Simulation summary

TaNbN$_2$ in Pc, monoclinic; LDA (VWN) (remark: doubtful: it includes the strain energy of another functional's geometry); energy of mixing from NbN and TaN in the I41md structure: -2.651 meV/atom
H$_4$PF in P6$_3$mc, hexagonal, selenium-for-fluorine substitution (SeF), 1 in 6; GGA-PBEsol (remark: doubtful); lattice constant a: 5.906 Å; lattice constant c: 9.459 Å
Zn$_5$Se$_4$Te in R3m, rhombohedral, (11$\bar{2}$0) surface, 6.0 Å film; DFT-LDA; electron affinity: 4.01 eV
SrAuSi$_3$ in I4mm, tetragonal; GGA-PBE; density of states within about 0.2 eV of the Fermi level: 0.270 states/eV per atom
Sb$_2$AsClBr$_2$ in Pmn2$_1$, orthorhombic, atomically thin sheet, 1 layer; PBE+D3(BJ) (remark: doubtful: the cell's symmetry or starting geometry may have kept it from a lower structure); formation energy: -0.38 eV per atom
Ge15Si in P3m1, neutral Ge vacancy (site 10 of 15), 48-atom cell; GGA-PBE; mean outward shift of the defect site's first shell of neighbours: -0.363 Å; largest shift of a host atom: 0.376 Å
NaGaSi$_2$O$_6$ clinopyroxene, zinc-for-gallium substitution (ZnGa), 1 in 4; GGA-PBE (remark: doubtful: a missing or small moment may come from starting with too little spin, or none); net spin moment of the cell: 0.000 μB; largest spin moment on one atom: 0.000 μB
Nb$_2$CN in R$\bar{3}$m, rhombohedral, (11$\bar{2}$0) surface, 4.7 Å film; GGA-PBE; surface energy: 2.71 J/m²
ScInN2, (11-20) film, about 8 Å thick ({110} on the underlying cubic axes), with As for the outermost N; GGA-PBEsol; mean distance to the nearest neighbour: 2.275 Å; height between the outermost atoms: 8.784 Å; distance from a replaced site to the nearest atom of the rest of the film: 2.562 Å
4H-SnS$_2$, atomically thin sheet, 1 layer; LDA (VWN); calculated band gap: 1.45 eV; vs experiment: bulk SnS2 (4-layer polytype, P63mc): band gap = 2.22 eV (optical absorption)
In$_3$AlAs$_4$ in Cm, monoclinic, (010) surface, 8.4 Å film; PET-MAD-S 1.6 (machine-learned potential); surface energy: 0.61 J/m²
Sb$_2$Te$_3$ in Pnma, orthorhombic, atomically thin sheet, 1 layer; HSE06@PBE; calculated band gap: 1.20 eV; vs experiment: Sb2Te3 (phase not stated): band gap = 0.3 eV (approximate value, p-type)